Calculated properties

| crystal | space group | case | theory | result | expt. |
|---|---|---|---|---|---|
| LaTaO4 | Pbca | - | HSE06 | length of lattice vector a 7.537 Å; unit-cell edge length b 7.892 Å; cell parameter along the c axis 11.16 Å; D_calc 7.682 g/cm^3; average distance from each atom to its closest neighbor 2.036 Å; minimum distance from Ta to its nearest neighbors 1.918 Å | a = 7.464, b = 7.829, c = 11.218 Å (diffraction, on the paper's own axes) |
| Cd3MgS2Te2 | Pmm2 | ε_biax = -1.6% in the (100) plane | r²SCAN | length of lattice vector a 4.331 Å; unit-cell edge length b 4.487 Å; cell parameter along the c axis 11.90 Å; D_calc 4.888 g/cm^3; average distance from each atom to its closest neighbor 2.621 Å; minimum distance from Mg to its nearest neighbors 2.473 Å | - |
| Nb2TiN3 | Immm | +3% biaxial strain in the (100) plane | r²SCAN | length of lattice vector a 2.984 Å; unit-cell edge length b 4.478 Å; cell parameter along the c axis 9.612 Å; D_calc 7.128 g/cm^3; average distance from each atom to its closest neighbor 2.166 Å; minimum distance from Nb to its nearest neighbors 2.227 Å | - |
| CdPb4S4Se | R3m | - | r²SCAN | length of lattice vector a 4.181 Å; cell parameter along the c axis 51.23 Å; D_calc 7.377 g/cm^3; average distance from each atom to its closest neighbor 2.926 Å; minimum distance from Pb to its nearest neighbors 2.966 Å; first-shell Pb bond distance (max.) 3.059 Å | - |
| NbWCN | Pm | ε_biax = -1% in the (001) plane | r²SCAN | length of lattice vector a 5.376 Å; unit-cell edge length b 3.140 Å; cell parameter along the c axis 6.024 Å; D_calc 9.888 g/cm^3; average distance from each atom to its closest neighbor 1.982 Å; minimum distance from W to its nearest neighbors 1.943 Å | - |
| GaAl4BAs6 | P3m1 | - | r²SCAN | length of lattice vector a 3.921 Å; cell parameter along the c axis 19.28 Å; D_calc 4.127 g/cm^3; average distance from each atom to its closest neighbor 2.357 Å | - |
| zeta phase FeZn13 | - | ε_biax = -1.2% in the (001) plane | r²SCAN | length of lattice vector a 10.48 Å; unit-cell edge length b 7.395 Å; cell parameter along the c axis 5.044 Å; D_calc 7.833 g/cm^3; average distance from each atom to its closest neighbor 2.531 Å; minimum distance from Zn to its nearest neighbors 2.522 Å | FeZn13 (C2/m): a = 13.424, b = 7.608, c = 5.061 Å (on the paper's own axes); unstrained FeZn13 (monoclinic, C2/m): density 7.18 g/cm³ |
| Lu2IrCo | P4/mmm | at 10 GPa | r²SCAN | length of lattice vector a 4.587 Å; cell parameter along the c axis 3.245 Å; D_calc 14.62 g/cm^3; average distance from each atom to its closest neighbor 2.810 Å; minimum distance from Co to its nearest neighbors 2.810 Å; first-shell Co bond distance (max.) 2.810 Å | - |